DFT results

| Formula | Symmetry | System | Functional | Remark | Result | measured |
|---|---|---|---|---|---|---|
| LaCrGe2 | Cmcm, no. 63 | applied [100]–[001] shear of +1.12% | WC | - | density of states within about 0.2 eV of the Fermi energy 0.579 states/eV per atom; spin polarization near the Fermi level -12.00 %; highest spin magnetic moment among all atomic sites 3.293 μB | - |
| Ti4S5TeSe2 | Cm, no. 8 | - | DFT (PBEsol) | - | mean atomic volume 20 Å3/atom | - |
| MoC | F-43m | - | DFT (PBEsol) | without LO-TO splitting | highest phonon wavenumber at q = 0 (without LO–TO splitting) 579 cm^-1 | - |
| Ga2BN3 | R3, no. 146 | - | AM05 | doubtful: it includes the strain energy of another functional's geometry | E_form -0.5 eV/atom | - |
| CsPbCl2Br perovskite | P4/mmm, no. 123 | -1% [100] uniaxial strain | DFT (PBEsol) | - | unit cell dimension c 5.909 Å; mass per unit volume 4.410 g/cc; ⟨d_NN⟩ 3.057 Å; distance from bromine to the closest atom in its first coordination shell 2.954 Å; longest Br–neighbour distance in the first coordination sphere 2.954 Å; strain averaged over the two transverse directions 0.125 % | - |
| ZnBi | Pbca, no. 61 | +1.6% (001) biaxial strain | DFT (PBEsol) | - | mean atomic volume 27 Å3/atom | unstrained ZnBi (P63mc): volume 33.44 Å³/atom (diffraction) |
| IrCoCuAl | F-43m, no. 216 | - | DFT (PBE) | - | density of states within about 0.2 eV of the Fermi energy 1.054 states/eV per atom; average v_F 2.616 10⁵ m/s; spin polarization near the Fermi level -67.89 %; highest spin magnetic moment among all atomic sites 0.973 μB | - |
| half-Heusler TiNiSn | F-43m | - | rSCAN | - | mean atomic volume 17 Å3/atom | volume 17.44 Å³/atom (diffraction) |
| cotunnite-type CaH2 | Pnma, no. 62 | -2.4% (010) biaxial strain | DFT (PBE) | - | mean atomic volume 11 Å3/atom | unstrained CaH2 (Pnma): volume 12.23 Å³/atom (293 K, diffraction) |
| HfSn3Se6S2 | - | two-dimensional crystal, ε_biax = -0.75% in plane | DFT (PBE) | doubtful: the gap is so narrow that the bands may be inverted | orientationally averaged effective hole mass (harmonic average) 0.410 m0 | - |
| InAlO3 | - | two-dimensional crystal, constrained to the GaAlO3 lattice | DFT (PBEsol) | - | average electron effective mass 0.55 m0 | - |
| CaCdAsI | Pmm2 | +1% uniaxial strain along [001] | DFT (PBEsol) | - | E_strain 0.096 meV/atom; uniaxial stress (tension positive) 0.107 GPa | - |
| LaPt3B | P6/mmm | - | PET-OMat-S (machine-learned potential) | - | C44 24.87 GPa; isotropic Poisson ratio (VRH) 0.264; longitudinal wave speed c_L in a polycrystal 3.156 km s⁻¹; polycrystalline shear wave velocity 1.788 km s⁻¹; elastic Debye temperature θ_D 227.3 K | - |
| GaAl2AsSb2 | Imm2 | at 3 GPa | DFT (r2SCAN) | - | mean atomic volume 26 Å3/atom | - |
| chalcopyrite ZnSnP2 | - | +1.5% [001] uniaxial strain | PBE+D3(BJ) | - | E_strain 1.098 meV/atom; uniaxial stress (tension positive) 1.080 GPa | - |
| LaScO3 | P3m1, no. 156 | - | DFT-LDA | without LO-TO splitting | highest phonon wavenumber at q = 0 (without LO–TO splitting) 591 cm^-1 | - |